TiNbSi4 (#22) / GGA-PBE / volume: 14.5 Å³ per atom
GaAl2N3 (#8), 50% unlike-species pairs, Cm ordering / GGA-PBE / density: 4.168 g/cm³ / mean distance to the nearest neighbour: 1.911 Å / lattice constant a: 11.57 Å / lattice constant b: 3.158 Å / lattice constant c: 7.475 Å / β of the conventional cell: 104.9 °
Zn3B2Ge3C2 (#187) / GGA-PBE (remark: doubtful) / density of states within about 0.2 eV of the Fermi level: 0.196 states/eV per atom
In2GaAs3 (#44) / GGA-PBE / formation energy: -0.27 eV per atom
w-BN (P63mc), +0.8% biaxial strain in the (10-10) plane / GW (G₀W₀@PBE) / calculated smallest direct gap: 10.22 eV [experiment: BN (hexagonal (h-BN), P63/mmc): smallest direct gap = 6.45 eV (film, doped, 300 K, photocurrent excitation spectroscopy)]
ordered AlP0.25As0.75 (#121) / GGA-PBE / formation energy: -0.52 eV per atom
TiCo3Al2 (#164) / GGA-PBE / volume: 12.0 Å³ per atom
SnGe2S3 (#139) / GGA-PBEsol / volume: 20.7 Å³ per atom
ordered Ti0.5Hf0.5GeSi (#5) / DFT-LDA / density of states within about 0.2 eV of the Fermi level: 0.352 states/eV per atom
MoZr2N3 (#164) / GGA-PBE / formation energy: -1.20 eV per atom
GaAl2SbAs2 (#119), external pressure of 2 GPa / r2SCAN+D3(BJ) / mean electron effective mass: 0.36 electron masses
ordered Ga0.5Al0.5As (#8) / HSE06@PBE / calculated band gap: 1.82 eV
Hf4CrN5 (#87), (001)-plane biaxial strain: -1% / MS2 (remark: doubtful: the cells may be in different spin or electronic states, so their differences needn't come from the stated change) / density of states within about 0.2 eV of the Fermi level: 0.349 states/eV per atom / spin polarisation near the Fermi level: 6.11 % / largest spin moment on one atom: 2.292 μB
Fe3Zn (#225), external pressure of 5 GPa / DFT-LDA / net magnetic moment: 1.65 μB per atom
Fe4B3 (#15) / SevenNet-0 (machine-learned potential) / volume: 8.6 Å³ per atom
ordered Hg0.8Zn0.2S0.4Te0.6 (#160) / Stillinger-Weber (force field) / elastic constant C44: 16.35 GPa / Poisson's ratio (Hill average): 0.351 / longitudinal speed of sound in a polycrystal: 3.106 km/s / transverse speed of sound in a polycrystal: 1.486 km/s / elastic Debye temperature: 162.2 K